DFT results

hybrid DFT (HSE06) predicts that ZrAg3KSe2S2 (space group #35) (+2% isotropic strain within the (001) plane) has a volume of 29.6 Å³ per atom.

OFR2 gives Sn2CuNi2 (space group #156) a formation energy of -0.17 eV per atom.

DFT (r2SCAN) gives NiPd4Ru4 (space group #139) a density of states within about 0.2 eV of the Fermi level of 1.427 states/eV per atom.

DFT-PBEsol gives AgRb4I5 (space group #71) a volume of 42.9 Å³ per atom.

DFT-PBEsol predicts that Mo2TaBC (space group #26) has an elastic Debye temperature of 482.9 K.

r2SCAN+rVV10 gives Ni6MnZr (space group #123) a formation energy of -0.28 eV per atom.

RS-DDH predicts that C28H22O2S4 (space group #14) (at p = 0.5 GPa) has a calculated band gap of 1.96 eV.

DFT (LDA) gives γ-In4Cu9 (at p = 2.5 GPa) a density of states within about 0.4 eV of the Fermi level of 0.186 states/eV per atom.

AM05 predicts that Ag (space group Im-3m) has a volume of 17.0 Å³ per atom. In the lab, Ag (Fm-3m) shows a volume of 17.06 Å³/atom (diffraction).

MS-PBEl predicts that Co2Cu3NiAl6 (space group Pm) has a density of states within about 0.4 eV of the Fermi level of 0.367 states/eV per atom.

hybrid DFT (HSE06) predicts that TiSnSSe3 (space group Cm) has a density of states within about 0.2 eV of the Fermi level of 0.131 states/eV per atom.

hybrid DFT (HSE06) gives Co3Al4 (space group I4/mmm) (+0.75% biaxial strain in the (001) plane) a density of states within about 0.2 eV of the Fermi level of 0.170 states/eV per atom, a spin polarisation near the Fermi level of 31.07 % and a largest spin moment on one atom of 1.652 μB.

hybrid DFT (HSE06) predicts that YNaKCsCl6 (space group #216) has a calculated smallest direct gap of 6.357 eV.

DFT (r2SCAN) gives Si3As4 (space group #215) (-4.5% strain applied along the [111] axis) a calculated band gap of 0.42 eV.

DFT (r2SCAN) gives Cd2Ag4SiGeS8 (space group #6) (+1% isotropic strain within the (001) plane) a mean electron effective mass of 0.19 electron masses.

DFT-PBEsol predicts that IrRhSrGe2 (space group #119) has a formation energy of -0.73 eV per atom.

DFT-PBEsol gives Sr2ZrIrO6 (space group C2/m) a density of states within about 0.2 eV of the Fermi level of 0.499 states/eV per atom, a spin polarisation near the Fermi level of -23.42 % and a largest spin moment on one atom of 0.318 μB.

BEEF-vdW predicts that NiFe7 (space group #10) has a density of states within about 0.2 eV of the Fermi level of 0.897 states/eV per atom, a spin polarisation near the Fermi level of -0.16 % and a largest spin moment on one atom of 2.468 μB.

hybrid DFT (HSE06) gives In8CoLa2 (space group #123) (remark: without LO-TO splitting) a highest zone-center phonon frequency of 175 cm⁻¹.

BLYP predicts that IrScBaO6 (space group #149) has a net magnetic moment of 0.22 μB per atom.

DFT-PBEsol gives Sn2AgCuPd4 (space group #129) (at p = 16 GPa) a density of states within about 0.4 eV of the Fermi level of 0.367 states/eV per atom.

HSE06+D3(BJ) gives C6H8Br4Hg2N2 (space group #2) a volume of 15.2 Å³ per atom. When it is measured, the volume is 15.39 Å³/atom (100 K, diffraction).

DFT (r2SCAN) predicts that Al3GaInSb5 (space group #160) ((0001) biaxial strain, ε∥ = +3%, ε⊥ = 0) has a calculated band gap of 0.24 eV.

DFT (r2SCAN) predicts that Ni2AgS4 (space group P2/m) (-2.4% biaxial strain in the (001) plane) has a longest distance from Ag to its first shell of neighbours of 2.551 Å and a strain normal to the (001) plane of 2.661 %.